{"formula": "tetragonal Ag1 Ti2", "sg": "I4/mmm", "xc": "r2SCAN", "density of states within about 0.2 eV of the Fermi energy [states/eV per atom]": 0.603, "⟨vF⟩ [10⁵ m/s]": 3.677}
{"formula": "trigonal Re2 S1 Sn2 Te7", "sg": "P3m1", "xc": "PBEsol", "theoretical band-gap energy [eV]": 0.00}
{"formula": "rhombohedral S3 Sb4", "sg": "R-3m", "case": "(0001) biaxial strain, ε = +2%", "xc": "HSEsol", "theoretical band-gap energy [eV]": 0.00}
{"formula": "rhombohedral Co2 Sb3", "sg": "R-3c", "xc": "HSE06", "remark": "doubtful: it includes the strain energy of another functional's geometry", "ΔHf [eV/atom]": 0.03}
{"formula": "rhombohedral Co3 Pu1", "sg": "R-3m", "xc": "LDA", "remark": "doubtful", "density of states within about 0.4 eV of the Fermi energy [states/eV per atom]": 2.076, "spin polarisation near the Fermi level [%]": 67.12, "largest atomic spin magnetic moment [μB]": 4.430}
{"formula": "monoclinic As3 Cr1 Mo1 P1", "sg": "Cm", "xc": "PBEsol", "volume [Å3/atom]": 15.0}
{"formula": "rhombohedral Ga6 In1 N7", "sg": "R3", "xc": "HSE06", "theoretical direct band gap [eV]": 2.512, "directional harmonic mean hole mass ⟨1/mh*⟩⁻¹ [mₑ]": 0.382}
{"formula": "tetragonal La2 Pt3 Sn4 Zn1", "sg": "P-4m2", "case": "(001) biaxial strain, ε = +1.5%", "xc": "OFR2", "theoretical band-gap energy [eV]": 0.00}
{"formula": "tetragonal Ag1 Ge2 Ti1", "sg": "P4/nmm", "case": "fixed HfAgGe2 cell", "xc": "WC", "density of states within about 0.2 eV of the Fermi energy [states/eV per atom]": 0.561}
{"formula": "Au3NbTe4", "sg": "Ima2", "xc": "revTPSS", "remark": "doubtful: it includes the strain energy of another functional's geometry", "E − E(P-43m ordering) [meV atom⁻¹]": 151.2}
{"formula": "tetragonal Ge2 Y1", "sg": "I4_1/amd", "xc": "HSE06", "volume [Å3/atom]": 21.6}
{"formula": "triclinic Cl7 In1 Se1", "sg": "P1", "xc": "PET-MAD-S 1.6+D3(BJ) (machine-learned potential)", "lowest zone-centre optic mode frequency (negative when imaginary) [cm^-1]": 32.86}
{"formula": "Co5Ni3Pt2", "sg": "Amm2", "xc": "HISS", "total magnetic moment per atom [μB per atom]": 1.38}
{"formula": "monoclinic Ag8 Al3 Ga3", "sg": "Pm", "case": "Pm site ordering, fraction of unlike pairs = 42%", "xc": "r2SCAN+D4+SOC", "density of states within about 0.4 eV of the Fermi energy [states/eV per atom]": 0.270}
{"formula": "tetragonal Cs1 O4 Rb2 Rh1", "sg": "I-4m2", "xc": "r2SCAN", "total magnetic moment per atom [μB per atom]": 0.25}
{"formula": "monoclinic Nb1 O10 Ta3", "sg": "Cm", "case": "at 8 gigapascals", "xc": "GLLB-SC", "remark": "doubtful: the cell's symmetry or starting geometry may have kept it from a lower structure", "theoretical band-gap energy [eV]": 4.86}
{"formula": "In6AlN7", "sg": "I4/mmm", "xc": "PET-OMat-S (machine-learned potential)", "C44 [GPa]": 123.3, "Poisson's ratio (Voigt–Reuss–Hill average)": 0.251, "longitudinal wave velocity of the polycrystalline aggregate [km/s]": 6.088, "transverse wave speed cT in a polycrystalline solid [km/s]": 3.511, "Debye temperature from elastic constants [K]": 499.9}
{"formula": "rock-salt strontium monoxide", "xc": "AM05", "remark": "doubtful", "bulk modulus B0 [GPa]": 89, "lab value": "bulk modulus = 84.4 GPa (240 K, from single-crystal elastic constants)"}
{"formula": "tetragonal Ca1 S4 Sr3", "sg": "P4/mmm", "xc": "PBEsol", "lowest zone-centre optic mode frequency (negative when imaginary) [cm^-1]": 62.87}
{"formula": "tetragonal Hf4 Ir3 Mo1", "sg": "I4/mmm", "xc": "PBEsol", "density of states within about 0.2 eV of the Fermi energy [states/eV per atom]": 0.383, "Hill-averaged shear modulus GH [GPa]": 90.79, "Hill Young's modulus EH [GPa]": 239.0, "C11 [GPa]": 343.1, "C12 [GPa]": 164.7, "C13 [GPa]": 141.6}
{"formula": "orthorhombic As3 Ga3 In1 P1", "sg": "Pmm2", "xc": "HSE06", "remark": "doubtful: it includes the strain energy of another functional's geometry", "ΔHf [eV/atom]": -0.43}
{"formula": "Ga2AlN3", "sg": "Cm", "case": "Cm order with 39% unlike pairs", "xc": "PBEsol", "theoretical direct band gap [eV]": 2.546, "lab value": "Ga2AlN3 (alloy, P63mc): band gap = 4.09 eV (film, photoluminescence peak)"}
{"formula": "monoclinic As2 O1 S2", "sg": "C2/m", "xc": "DD-PBE0", "theoretical direct band gap [eV]": 2.025}
{"formula": "rhombohedral B1 Ca2 F1 O3", "sg": "R-3c", "xc": "HSE06", "density [g/cm3]": 1.697, "average nearest-neighbor distance [Å]": 1.714, "lattice parameter a [Å]": 5.304, "cell parameter along the c axis [Å]": 38.06, "mean distance d_avg of the 4 nearest atoms from the Ca site [Å]": 2.216}